orthorhombic SnO (Cmc2₁) / DFT-r2SCAN (remark: doubtful: it includes the strain energy of another functional's geometry) / heat of formation -1.27 eV/atom [experiment: SnO (tetragonal, P4/nmm): formation enthalpy = -280.71 kJ/mol (298 K)]
hexagonal Sn₆Re₆Lu (P6/mmm) / PET-OMAD-S (machine-learned potential) / heat of formation 0.24 eV/atom
rhombohedral ordered Al₀.₂₅In₀.₇₅Sb₀.₂₅As₀.₇₅ (R3m) / PBE+D3 / heat of formation -0.24 eV/atom
orthorhombic Mn₂VCaO₇ (Pmmn) / PBE+U / heat of formation -2.15 eV/atom
monoclinic InSc₂Y₃N₆ (Cm) / DFT-PBEsol / heat of formation -1.57 eV/atom
hexagonal Nb₂CP (P6₃/mmc) / WC (remark: doubtful: it includes the strain energy of another functional's geometry) / heat of formation -0.91 eV/atom
orthorhombic Al₈Cd₂Ni₂Pr (Cmcm) / DFT-PBE / heat of formation -0.28 eV/atom
rhombohedral MgSiO₃ (R3c) / DFT (LDA) (remark: doubtful: it includes the strain energy of another functional's geometry) / heat of formation -3.05 eV/atom [experiment: MgSiO3 (phase not stated): formation enthalpy = -370.2 kcal/mol (298 K)]
orthorhombic Ta₂WNbGe₈ (Pmmm) / MS2 (remark: doubtful: it includes the strain energy of another functional's geometry) / heat of formation -0.28 eV/atom
monoclinic ordered Ge₀.₃₁₂₅Si₀.₆₈₇₅ (Pm) / PET-MAD-S 1.6 (machine-learned potential) / heat of formation 0.02 eV/atom
B2 HfRu (Pm-3m) / DFT-PBE / heat of formation -0.79 eV/atom [experiment: formation enthalpy = -183.6 kJ/mol (calorimetry)]
trigonal CdSiN₂ (P3m1) / DFT-PBE / heat of formation -0.07 eV/atom
orthorhombic NbTa₅N₆ (Pmm2) / revTPSS (remark: doubtful: it includes the strain energy of another functional's geometry) / heat of formation -1.20 eV/atom
TaSbO5 (I4mm) / vdW-DF-cx (remark: doubtful: it includes the strain energy of another functional's geometry) / heat of formation -1.93 eV/atom
tetragonal ordered Hg₀.₅Zn₀.₅SnS₂ (P4/nmm) / rVV10 / heat of formation -0.27 eV/atom
Nb3Au (Pm-3n) / SevenNet-0 (machine-learned potential) / heat of formation -0.09 eV/atom